According to r²SCAN+rVV10 with HSE06 band edges, the Se_As defect in anorpiment (arsenious sulfide) (2i site at (0.06, 0.14, 0.33), under the growth conditions most favorable for the defect) has an energy of formation for net charge +1 with the electron chemical potential at the VBM of 0.26 eV, an energy of formation for net charge 0 with the electron chemical potential at the VBM of 1.30 eV and an energy of formation for net charge -1 with the electron chemical potential at the VBM of 2.54 eV. At the r²SCAN+rVV10 with HSE06 band edges level, Sr on Ag's site in K2AgAs3Se6 (space group P21/c) (remark: further charges may be stable) shows a 300 K emission peak width (FWHM) for capture of a VBM hole by the -1 charge state of 0.31 eV. At the DFT (r2SCAN) level, the (0001) surface of YNi2Al3 (space group P6/mmm) (ending in Y2Al6 over YNi6Al3 and, on the other side, ending in YNi6Al3 over Y2Al6) shows an averaged surface energy E_surf of 1.80 J/m2 and an average tensile surface stress (τ_11 + τ_22)/2 of 2.0 N/m. At the r²SCAN+rVV10 level, the 1T-vanadium(IV) selenide(0001) surface (Se termination above V) shows a vacuum work function of 5.40 eV. In the lab, VSe2 (P-3m1) shows a work function of 5 eV (film, 1 layer, 300 K, synchrotron photoemission). According to r²SCAN with HSE06 band edges, the Ge_Sn defect in rutile tin(IV) oxide (space group P42/mnm) has an ε(+/0) − E_v of 0.35 eV and an E_c − ε(+/0) of 2.49 eV. According to r²SCAN with HSE06 band edges, the Al_Si defect in BaSi2O2N2 (space group Pbcn) (remark: further charges may be stable) has an ε(0/-) − E_v of 1.08 eV and an E_c − ε(0/-) of 3.36 eV. According to DD-RSH-CAM, the V_As defect in CuAu-ordered GaAs0.5P0.5 (space group P-4m2) has an ε(+/-) − E_v of 0.81 eV and an E_c − ε(+/-) of 1.09 eV. According to r²SCAN+rVV10, the ZnMn2Te4(111) surface (space group Fd-3m) (half a layer of Mn termination above Zn) has a vacuum work function of 4.43 eV. According to DFT (r2SCAN), the YCuIn(11-21) surface (space group P-62m) (2 Cu termination above 2 Y) has a vacuum work function of 3.46 eV. According to DFT (r2SCAN), Ni2FePdO6 (space group R3) has a minimum iron–oxygen bond distance d_min of 1.91 Å, a minimum nickel–oxygen bond distance d_min of 1.94 Å and a minimum palladium–oxygen bond distance d_min of 2.01 Å. According to r²SCAN with HSE06 band edges, the La_Ca defect in perovskite calcium zirconium sulfide (Δμ at the growth limit of lowest defect ΔH_f) has a defect formation energy E^f for a mid-gap Fermi level of -0.88 eV. According to hybrid DFT (HSE06), the V_Sn defect in chalcopyrite MgSnAs2 (space group I-42d) (remark: further charges may be stable) has an ε(2+/+) − E_v of 0.30 eV, an E_c − ε(2+/+) of 0.99 eV, an ε(+/0) − E_v of 0.37 eV and an E_c − ε(+/0) of 0.92 eV. According to r²SCAN+rVV10 with HSE06 band edges, the S_i defect in BaPdS2 (space group Cmcm) has a zero-phonon line energy E_ZPL for capture of an electron by the defect with charge +2 of 0.85 eV, a d_FC (electron capture, initial charge state +2) of 0.51 eV, an avg. phonon energy (e⁻ capture at q = +2) of 13 meV, a lower bound to the Huang-Rhys S factor for electron capture at a centre in charge state +2 of 39.9 and a configuration-coordinate crossing-point barrier for electron capture by the +2 charge state of 0.06 eV. At the r²SCAN+rVV10 with HSE06 band edges level, the V_Cd defect in ordered Cd0.5Zn0.5Se (space group Cm) (2a site at x = 0, y = 0, z = 0, growth conditions giving the lowest defect formation energy) shows an energy of formation for net charge +2 with the electron chemical potential at the VBM of 1.82 eV, an energy of formation for net charge 0 with the electron chemical potential at the VBM of 2.32 eV, an energy of formation for net charge -1 with the electron chemical potential at the VBM of 2.32 eV and an energy of formation for net charge -2 with the electron chemical potential at the VBM of 3.24 eV. At the r²SCAN+rVV10 level, the BiAsS3(100) surface (space group Pnma) (S termination above As (out of AsS), S, S (out of AsS) and 2 Bi, from the bulk band edges) shows an E_vac − E_VBM of 6.04 eV. According to hybrid DFT (HSE06), the (001) surface of GaAl3O6 (space group P-1) (ending in Al2O4 over GaAl, from the bulk band edges) has an EA of 2.04 eV. According to r²SCAN with HSE06 band edges, the V_As defect in Be2Ge2AsP3 (space group C2) (Δμ at the growth limit of lowest defect ΔH_f) has an energy of formation for net charge +1 with the electron chemical potential at the VBM of 1.52 eV, an energy of formation for net charge 0 with the electron chemical potential at the VBM of 1.93 eV and an energy of formation for net charge -1 with the electron chemical potential at the VBM of 2.84 eV. According to hybrid DFT (HSE06), the Ca3Mo2O7(110) surface (space group Cc) (O (out of CaO) termination above Ca (out of CaO) and MoO2, from the bulk band edges) has an E_vac − E_VBM of 3.88 eV. At the DFT (r2SCAN) level, the RbPbIO6(10-12) surface (space group P6322) (O termination above O) shows an out-of-plane displacement of outer oxygen atoms (positive away from the slab centre) of -0.17 Å. At the DFT (r2SCAN) level, the (121) surface of Sr3Ag4In4 (space group Immm) (ending in In over Ag) shows an out-of-plane displacement of outer indium atoms (positive away from the slab centre) of -0.09 Å. According to DFT (r2SCAN), the Cr2VS4(20-1) surface (space group C2/m) (S termination above Cr, from the bulk band edges) has an EA of 4.60 eV. At the DFT (r2SCAN) level, a small hole polaron in HfAs8O18 (space group C2/c) shows an E_ST of 0.70 eV, an energy level above the valence band maximum of 1.88 eV, a lattice distortion energy of 1.18 eV and a hopping energy barrier E_hop of 0.37 eV. At the hybrid DFT (HSE06) level, palladium(II) sulfite (space group P21/m) shows a computed monolayer energy gap of 3.23 eV. According to r²SCAN+rVV10, Ta2PtS6 (space group C2/m) has an exfoliation energy per unit area of 22.7 meV/Å², an E_exf of 75 meV/atom, a monolayer density of states at the Fermi level of 0.12 per eV per atom, a single-layer band overlap of 0.32 eV and a work function of the layer of 5.68 eV.